Simulation summary

Formula, Space group, System, Theory, Remark, Theoretical Eg (direct) [eV], experiment
Ga₂B₃N₃P₂, "Cm, No. 8", at 15 GPa, PBE0@PBE, -, 3.387, -
SrCdF₄, "P4/mmm, No. 123", on the lattice of SrPbF4, PBE, -, 3.477, -
ordered Ge₁.₅Si₁.₅N₄, "Pm, No. 6", -1.5% uniaxial strain along [100], PBEsol, -, 3.388, -
Ag₆BiSbSe₆, "R3, No. 146", +4.5% shear strain between [11-20] and [1-100], TPSS, -, 1.120, -
alpha-Si3N4, P31c, -, B3LYP, -, 6.735, "optical gap 5.6 eV (powder, diffuse reflectance edge)"
Ga₃PSb₂, "P3m1, No. 156", at 3 GPa, PBEsol0, "doubtful: the step to a band edge, which was taken from another method's bands, may not hold here", 0.273, -
GaAl₂BN₄, "Cm, No. 8", -, GW (G₀W₀@PBE), -, 4.328, -
BeZn₃O₄, "I-42m, No. 121", -, HSE06@PBE, -, 3.429, -
CO₂, "Fd-3m, No. 227", -, HSE06, -, 6.015, -
ordered Ba₀.₅Ca₀.₅WO₄, "I-4, No. 82", -, PBE0@PBE, -, 6.867, -
YTaO4, I-4m2, -, PBE0, -, 5.309, "YTaO4 (C2/c): optical gap 5.0 eV (single crystal, absorption edge from Tauc plots of polarized transmittance)"
MgZn₅O₆, "R3, No. 146", at 4 GPa, HSE06@PBE, -, 2.962, -
Ga₂InB₃N₆, "P3m1, No. 156", -, HSE06@PBE, -, 1.484, -
BaCaHf2O6, I-42m, -, PBE, -, 4.186, -
half-Heusler LuNiBi, -, -0.5% biaxial strain in the (001) plane, PBEsol, doubtful: the gap is so narrow that the bands may be crossed or inverted, 0.425, -
ordered Cd₀.₂₅Zn₀.₇₅Te, "Cm, No. 8", -0.75% biaxial strain in the (001) plane, HSE06@PBE, -, 1.900, -
Al₃P₂As, "P3m1, No. 156", -, GW (G₀W₀@LDA), -, 2.982, -
BiSbS₃, -, freestanding sheet, HSE06@PBE, -, 1.683, -
Ga₂AlBN₄, "Pm, No. 6", -1% biaxial strain in the (001) plane, PBEsol, -, 2.351, -
ordered InGa₀.₅Al₀.₅Se₃, -, "freestanding sheet, +6% biaxial strain in its plane", PBEsol, -, 1.111, -
ordered KTa₀.₅Nb₀.₅O₃, "P4/mmm, No. 123", -, GW (G₀W₀@PBE), -, 3.069, -
CsRbHfI6, F-43m, -, rSCAN, -, 2.378, -
ordered In₀.₅Al₁.₅O₃, "R3, No. 146", -, PBE0@PBE, -, 6.296, -
SnZnO₂, "P4mm, No. 99", at 6 GPa, PBEsol+D3, -, 1.143, -